Calculated properties

## gamma′-AlCu3
OFR2 results
theoretical energy band gap: 0.00 eV

## Al2InB2As5 (space group P1), P1 order with 50% unlike pairs
MN15 results
theoretical energy band gap: 2.40 eV

## silicon(IV) bromide (space group C2/c)
r2SCAN+rVV10 results
median of the energy distribution of optical transitions: 9.568 eV

## CrMn3Ni2 (space group Amm2), at 8 GPa
DFT (r2SCAN) results
volume: 10.2 Å³/atom

## Cs2Ca2PAs (space group P4mm)
DFT (PBEsol) results
E_f: -0.85 eV atom⁻¹

## SnAg2MgSe4 (space group I-42m), +0.75% biaxial strain in the (110) plane
DFT (r2SCAN) results
E(ε) − E(0): 0.685 meV per atom
mean in-plane stress (negative in compression): 0.559 GPa

## Co5Si3 (space group Cmmm)
DFT-LDA results
total magnetic moment per atom: 0.00 μ_B/atom

## Sn2Ga4V2Nb3 (space group Pmmn)
DFT (PBE) results
largest atomic spin magnetic moment: 0.000 μB

## NiCo2Mn (space group I-4m2)
DFT (r2SCAN) results
remark: doubtful
E_f: -0.04 eV atom⁻¹

## Au3Pd4Ta2 (space group C2/m)
MS-B86bl results
density of states within about 0.2 eV of the Fermi energy: 0.303 states/eV per atom

## rock-salt YP (space group Fm-3m)
PET-MAD-S 1.6 (machine-learned potential) results
shear modulus (VRH average): 59.77 GPa
modulus of elasticity (Hill average): 143.9 GPa
elastic modulus C11: 201.2 GPa
elastic modulus C12: 20.80 GPa
elastic modulus C44: 45.12 GPa
Voigt-Reuss-Hill Poisson ratio ν_VRH: 0.204

## neon (space group Fm-3m), at 4 GPa
PBEsol0 results
theoretical energy band gap: 16.23 eV
experimental value: Ne (fcc, Fm-3m) at ambient pressure: band gap 21.69 eV

## SiGe4C3 (space group I-42m)
vdW-DF results
volume: 15.3 Å³/atom

## Hf2MgB6 (space group P6/mmm)
HLE17 results
density of states within about 0.2 eV of the Fermi energy: 0.165 states/eV per atom

## MoFe3B4 (space group P-1)
DFT (r2SCAN) results
E_f: -0.26 eV atom⁻¹

## Cd2Cu2Ba2Te5 (space group P1), P1 order with 59% unlike pairs
DFT-LDA results
remark: doubtful: it includes the strain energy of another functional's geometry
E_f: -0.70 eV atom⁻¹

## GaCd2CuTe4 (space group Pmn21)
DFT (PBEsol) results
average electron effective mass: 0.04 mₑ

## C6H4BrNO3 (space group P21/c)
HSE06+D3 results
theoretical smallest valence-to-conduction band gap at the same k-point: 2.463 eV
direction-averaged hole mass mh (harmonic mean): 1.586 mₑ

## CoFe2 (space group P-3m1), -2.4% biaxial strain in the (0001) plane
DFT (PBEsol) results
density of states within about 0.2 eV of the Fermi energy: 0.790 states/eV per atom
Fermi velocity averaged over the Fermi surface: 3.641 10⁵ m/s
spin polarisation near the Fermi level: -32.21 %
largest atomic spin magnetic moment: 2.452 μB
magnetocrystalline anisotropy K per atom (K > 0 for an easy axis): 0.107 meV per atom
E_MCA/V (easy axis positive): 1.615 MJ/m³

## CoNi2Al3 (space group P-3m1)
r2SCAN+rVV10 results
volume: 11.5 Å³/atom

## D022-MgAl3 (space group I4/mmm)
DFT (r2SCAN) results
Debye temperature (elastic): 515.8 K

## GaMnGe (space group P4/nmm), +2% biaxial strain in the (001) plane
DFT (r2SCAN) results
total magnetic moment per atom: 0.91 μ_B/atom
experimental value: unstrained GaMnGe (Cu2Sb type, P4/nmm): saturation moment per atom 0.553 μB

## La6SbBi5 (space group C2/m), -0.75% uniaxial strain along [100]
DFT (r2SCAN) results
length of lattice vector a: 8.071 Å
unit-cell parameter b: 14.11 Å
c lattice constant: 8.156 Å
ρ_calc: 7.583 g/cm³
mean distance to the closest neighbouring atom: 3.302 Å
minimum distance from Sb to its nearest neighbors: 3.289 Å

## 2H-niobium(IV) selenide, +1.5% uniaxial strain along [1-100]
r2SCAN+D3(BJ) results
volume: 22.5 Å³/atom
experimental value: unstrained NbSe2 (P63/mmc): volume 21.44 Å³/atom (diffraction)